Calculated properties

Au3Sb2 [Ibam], As substituting for Sb, 1 in 12 by LDA (remark: doubtful: it includes the strain energy of another functional's geometry) -> substitution energy 0.49 eV
Y8Zn2In [C2/m], (010) surface, 7.7 Å film by LDA (remark: doubtful: it includes the strain energy of another functional's geometry) -> surface energy 1.23 J/m2
CGe3Si2 [P3m1], neutral Si-on-Ge antisite (Si_Ge) (next to 1 C), 54-atom cell, from the pure elements by r²SCAN -> defect formation energy -0.47 eV
C2InSbV4 [P-6m2], Hg-on-In substitution (Hg_In), 1 in 4 by PET-OMAD-S (machine-learned potential) -> substitution energy 0.15 eV
K4NbO12Ta3 [Im-3m], neutral vacancy on the O sublattice (V_O) (next to 2 Ta), 40-atom cell by r²SCAN (remark: doubtful: the moment doesn't fit the electron count, so bands are partly filled on this k-mesh) -> net spin moment of the cell 1.292 μB, largest spin moment on one atom 0.083 μB
Nb2ScSi2 [P4/mbm], neutral vacancy on the Si sublattice (V_Si), 30-atom cell by r²SCAN -> mean outward shift of the defect site's first shell of neighbours 0.006 Å, largest shift of a host atom 0.076 Å
BaPdS2 [Cmcm] by GGA-PBEsol -> bulk modulus 47 GPa
GePt2SrZn [I-4m2], (100) face, 4.3 Å film by r²SCAN (remark: doubtful) -> work function 3.49 eV
AsPdRu [F-43m], (110) face, 8.1 Å film by r²SCAN -> mean distance to the nearest neighbour 2.436 Å, distance between the film's outermost nuclei 6.148 Å, shortest distance between two atoms 2.394 Å
Cu2LaNi [P-1], (001) face, 6.0 Å film by r2SCAN+rVV10 -> density of states within about 0.2 eV of the Fermi level 0.811 states/eV per atom
Co7Ta6 [R-3m] by r²SCAN -> density of states within about 0.4 eV of the Fermi level 1.097 states/eV per atom
tetragonal As2BaFe2 [I4/mmm] by GGA-PBEsol -> lattice constant a 3.919 Å, lattice constant c 12.40 Å, density 6.952 g/cm³, mean distance to the nearest neighbour 2.512 Å, shortest distance between two atoms 2.300 Å; vs experimental value: a = 3.957, c = 12.969 Å (tetragonal ThCr2Si2-type, 175 K, neutron powder diffraction)